Task: estimate the r²SCAN result for hexagonal PdBaP [P6₃/mmc].
Answer: cell volume per atom 24.4 Å³/atom

Q: What does r2SCAN+rVV10 give for triclinic SnTi₂PbO₆ [P1]?
A: The cell volume per atom is 14.3 Å³/atom.

Q: What does PBE give for tetragonal Pb₄PtCs [P4/nbm]?
A: The cell volume per atom is 36.9 Å³/atom.

Q: What does r2SCAN+rVV10 give for rhombohedral LaOF [R-3m]?
A: The cell volume per atom is 16.4 Å³/atom.
When it is measured, the volume is 15.96 Å³/atom (diffraction).

Task: estimate the r2SCAN+rVV10 result for rhombohedral InCuTl₂Cl₆ [R3].
Answer: cell volume per atom 25.5 Å³/atom

Q: What does r2SCAN+rVV10 give for monoclinic InTlCl₆ [C2/m]?
A: The cell volume per atom is 26.2 Å³/atom.

Q: What does PBEsol give for monoclinic Ir₂RhTe₂Se₄ [C2/m]?
A: The cell volume per atom is 20.2 Å³/atom.

Q: What does HSE06+D3 give for monoclinic ZrS₂Cl₂ [C2/m]?
A: The cell volume per atom is 22.4 Å³/atom.

Q: What does r²SCAN give for orthorhombic IrScSb [Pnma]?
A: The cell volume per atom is 19.4 Å³/atom.

Task: estimate the r2SCAN+rVV10 result for cubic ThP₂ [Fm-3m].
Answer: cell volume per atom 25.0 Å³/atom

Task: estimate the r²SCAN result for rhombohedral Pt₃Ca₂O₈ [R-3m].
Answer: cell volume per atom 13.2 Å³/atom
In experiments on it, the volume is 13.13 Å³/atom (diffraction).

Q: What does r²SCAN give for monoclinic Mg₈Lu₄H [Cm] (non-spin-polarized)?
A: The cell volume per atom is 22.9 Å³/atom.

Q: What does PBEsol give for orthorhombic Ru₃TcCr₂Ge₂ [Pmmm]?
A: The cell volume per atom is 13.1 Å³/atom.

Task: estimate the r2SCAN+rVV10 result for rhombohedral ScNaTe₂ [R-3m].
Answer: cell volume per atom 28.4 Å³/atom

Q: What does PBE give for tetragonal Al₃LaGe [I4mm]?
A: The cell volume per atom is 21.0 Å³/atom.

Task: estimate the r²SCAN result for KCo2P2 [I4/mmm].
Answer: cell volume per atom 17.4 Å³/atom

Task: estimate the PBE result for orthorhombic Al₄MgBa₂Si [Pmmn].
Answer: cell volume per atom 25.5 Å³/atom

Q: What does r²SCAN give for NbO-type WN?
A: The cell volume per atom is 11.5 Å³/atom.
Measurements on WN (P-6m2) find a volume of 10.23 Å³/atom (diffraction).

Q: What does r²SCAN give for orthorhombic W₃B₂ [Cmmm]?
A: The cell volume per atom is 11.5 Å³/atom.

Task: estimate the PBE result for NaNi2P2 [I4/mmm].
Answer: cell volume per atom 14.0 Å³/atom

Q: What does r2SCAN+rVV10 give for orthorhombic MnBrF [Pmmn]?
A: The cell volume per atom is 20.5 Å³/atom.

Task: estimate the r²SCAN result for rhombohedral Bi₄K₃Te₈ [R-3m].
Answer: cell volume per atom 38.3 Å³/atom

Task: estimate the r²SCAN result for tetragonal CoNdSi₃ [I4mm].
Answer: cell volume per atom 16.2 Å³/atom

Task: estimate the optB86b-vdW result for 1T-GeI₂.
Answer: cell volume per atom 35.5 Å³/atom
Experimentally, GeI2 (P-6m2) has a volume of 32.94 Å³/atom (diffraction).

Q: What does r²SCAN give for hexagonal MoV₂B₆ [P6/mmm]?
A: The cell volume per atom is 8.1 Å³/atom.

Q: What does r²SCAN give for monoclinic TmNdSiO₅ [C2/c]?
A: The cell volume per atom is 13.7 Å³/atom.

Q: What does r²SCAN give for monoclinic Sr₂MgB₂O₆ [C2/m]?
A: The cell volume per atom is 11.3 Å³/atom.
Measurements on it find a volume of 11.35 Å³/atom (113 K, diffraction).

Task: estimate the r²SCAN result for monoclinic Hf₂InSbO₈ [C2/m].
Answer: cell volume per atom 12.4 Å³/atom

Q: What does r²SCAN give for orthorhombic CoNdSi₂ [Cmcm]?
A: The cell volume per atom is 17.1 Å³/atom.

Task: estimate the r²SCAN result for orthorhombic YOBr [Pmmn].
Answer: cell volume per atom 24.7 Å³/atom

Task: estimate the PBE result for tetragonal Ga₄CoTiGe [P4/mmm].
Answer: cell volume per atom 15.7 Å³/atom

Q: What does r²SCAN give for tetragonal Co₂PrB₂ [I4/mmm]?
A: The cell volume per atom is 12.9 Å³/atom.